Computed values

In2 S2 Sb1 (space group P$\bar{3}$m1, No. 164) was studied in r²SCAN+rVV10, where its formation energy equals -0.53 eV per atom. Within a Pourbaix diagram (r²SCAN+U+rVV10, with tabulated energies of ions and oxides), TiGe6NbMoF24 (space group C2/c) (pH: 7) is found to have a driving force to decompose in water at pH 7 and 1.23 V of 1.11 eV per atom, a share of its atoms other than O and H that dissolve or leave as gas at pH 7 and 1.23 V of 94 % and a volume of the solids with oxygen that it turns into at pH 7 and 1.23 V, over its own of 0.1. Within a learned potential, on slabs that it relaxed and DFT didn't, diyttrium carbide electride is found to have a mean surface energy of the equilibrium shape, from slabs that a learned potential relaxed and DFT didn't of 1.12 J/m², a share of the equilibrium shape on its main form of face, from slabs that a learned potential relaxed and DFT didn't of 69 %, a flatness of the equilibrium shape, from slabs that a learned potential relaxed and DFT didn't of 1.33, an elongation of the equilibrium shape, from slabs that a learned potential relaxed and DFT didn't of 1 and a sphericity of the equilibrium shape, from slabs that a learned potential relaxed and DFT didn't of 0.87. Li$_5$Ag$_3$Be$_4$F$_{16}$·4H$_2$O (space group P1, No. 1) was studied in r²SCAN, where its shear modulus equals 11 GPa and its Young's modulus equals 29 GPa. Cr5 Mo1 O24 Sc4 (space group Cmm2, No. 35) was studied in r²SCAN+rVV10, where its bulk modulus equals 32 GPa. Cd1 Hg5 Nb3 Ta18 Ti3 (space group Cmm2, No. 35) was studied in r²SCAN, where its volume equals 18.5 Å³ per atom. Within r²SCAN, against HSE06's band edges, the point defect $\mathrm{Ga_{Ge}}$ in Ag8 Be5 Ge4 Li2 S20 Si1 (space group I$\bar{4}$, No. 82) is found to have a defect's donor level, below the conduction-band bottom of 2.93 eV, a dopant acceptor level above the valence-band top of 0.22 eV and a defect's deepest level, from the nearer band edge of 0.22 eV. SbAsO3 (space group P21/c) was studied in r²SCAN+rVV10, where its formation energy equals -1.35 eV per atom. Within r²SCAN, B3 Ni5 (space group I4/mcm, No. 140) is found to have a formation energy of -0.25 eV per atom. F4 Rb1 Sc1 (space group Cmcm, No. 63) was studied in r²SCAN, where its formation energy equals -3.90 eV per atom. Within r²SCAN, O4 U1 Y1 (space group Fddd, No. 70) is found to have a formation energy of -3.79 eV per atom. Within r²SCAN+rVV10, Mg3Sc6Zr2Te14Se2 (space group R3m) is found to have a volume of 30.9 Å³ per atom. Within r²SCAN, Ag1 Cl1 Ir2 P2 (space group I4/mmm, No. 139) is found to have a volume of 19.4 Å³ per atom. Br2 Ca1 O2 Pb2 (space group Pnma, No. 62) was studied in r²SCAN+rVV10, where its density equals 5.68 g/cm³, its energy above competing phases equals 83 meV/atom and its cohesive energy equals 4.16 eV/atom. Within r²SCAN+rVV10, Ge1 Sc8 Te12 (space group P$\bar{3}$m1, No. 164) is found to have a bulk modulus of 40 GPa. Mo1 O3 Sc1 (space group Pnma, No. 62) was studied in HSE06, where its calculated band gap equals 2.49 eV. Ge8 Ir1 Pt7 Ti8 (space group F$\bar{4}$3m, No. 216) was studied in r²SCAN, where its mean surface energy of the equilibrium shape equals 1.86 J/m², its share of the equilibrium shape on its main form of face equals 68 %, its flatness of the equilibrium shape equals 1, its elongation of the equilibrium shape equals 1, its sphericity of the equilibrium shape equals 0.93 and its formation energy of a 5 nm particle equals -0.686 eV per atom. Within r²SCAN, Ru7 Sc1 Ti6(11$\bar{2}$0) (space group R$\bar{3}$, No. 148) is found to have a work function of 3.75 eV. The (111) surface of MgGeSb2 (space group I-42d) was studied in r²SCAN+rVV10 (remark: may be polar), where its surface energy equals 0.69 J/m². Within r²SCAN+U, Al10 Fe1 Mo9 O30 (space group P1, No. 1) (remark: the magnetic order is undecided) is found to have a largest atomic moment of 3.94 μB, a magnetisation of 0.16 T and a lead of parallel spins over the best other order of -64 meV per magnetic atom. Within r²SCAN+U, Cr1 Fe3 O6 (space group I$\bar{4}$m2, No. 119) (remark: with most of the surface rearranged) is found to have a mean surface energy of the equilibrium shape of 0.94 J/m², a share of the equilibrium shape on its main form of face of 49 %, a flatness of the equilibrium shape of 1.64, an elongation of the equilibrium shape of 1, a sphericity of the equilibrium shape of 0.80 and a formation energy of a 5 nm particle of -1.723 eV per atom. Within r²SCAN+U, Al1 La1 O6 Sr1 V1 (space group I$\bar{4}$, No. 82) is found to have a formation energy of -3.31 eV per atom. LuVO4 (space group Cmcm) (ion: H, by: interstitial, directions: 1) was studied in r²SCAN (on a learned potential's structures, which DFT didn't relax again where its forces were small, with any size correction from that potential's own relaxations), where its migration barrier for interstitial H along the easiest path equals 0.06 eV. Zn2SiS4 (space group Pnma) was studied in HSE06+D3, where its formation energy equals -0.80 eV per atom. Li1 O8 Pa3 (space group P$\bar{6}$, No. 174) was studied in r²SCAN, where its density equals 7.72 g/cm³, its energy above competing phases equals 49 meV/atom and its cohesive energy equals 7.27 eV/atom. C8 Cs1 Te1(001) (space group Pmmm, No. 47) was studied in r²SCAN+rVV10, where its surface energy equals 0.09 J/m². Within HSE06, Cd2 Na3 O6 Ta1 (space group C2/m, No. 12) is found to have a calculated band gap of 3.83 eV. Within r²SCANh, Cu8 Ga1 La7 O16 (space group C2/m, No. 12) is found to have a calculated band gap of 3.30 eV. Na1 Pd4 Si4 Sr1 (space group P4mm, No. 99) was studied in r²SCAN, where its shear modulus equals 27 GPa and its Young's modulus equals 75 GPa. Within r²SCAN, ordered Ta$_{0.5}$Nb$_{0.5}$ (space group P4/nmm, No. 129) is found to have a bulk modulus of 190 GPa. Within an optimally tuned hybrid with spin-orbit coupling, Ac3CuSiSe7 (space group P63) is found to have a calculated band gap of 2.87 eV. Ba3 Bi7 Pt2 (space group P2/m, No. 10) was studied in r²SCAN+rVV10, where its shear modulus equals 15 GPa and its Young's modulus equals 40 GPa.